Calculated properties

GLLB-SC predicts that MgZnO$_{2}$ (P3m1) (+3% biaxial strain in the (0001) plane, other dimensions held) has a conduction-band effective mass of 0.32 m_0.

DFT-PBEsol gives InGa$_{5}$P$_{3}$As$_{3}$ (P3m1) (at 1.5 GPa) a conduction-band effective mass of 0.04 m_0.

SCAN gives Ba$_{4}$InNbO$_{8}$ (C2/m) (remark: doubtful) a conduction-band effective mass of 2.26 m_0.

DFT-PBEsol gives Li$_{5}$SbO$_{5}$ (C2/m) (+3% uniaxial strain along [001]) a conduction-band effective mass of 0.53 m_0.

DFT (LDA) predicts that rutile zinc(II) fluoride (+3% uniaxial strain along [001]) has a conduction-band effective mass of 0.42 m_0.

DFT-PBE gives cubic BaTiO3 (Pm-3m) a conduction-band effective mass of 0.59 m_0. Experiment gives BaTiO3 (P4mm) an electron mass of 6.5 m_e (n-type).

DFT-PBEsol predicts that Si3Ge7 (R3m) has a conduction-band effective mass of 0.26 m_0.

DFT-PBEsol gives strontium titanium trioxide (Pm$\bar{3}$m) (on the lattice of SrHfO3) a conduction-band effective mass of 0.62 m_0. In the lab, SrTiO3 (Pm-3m) shows an electron mass of 1.5 mₑ (a cyclotron mass, at a low temperature, by quantum oscillations, on electron-doped single crystals).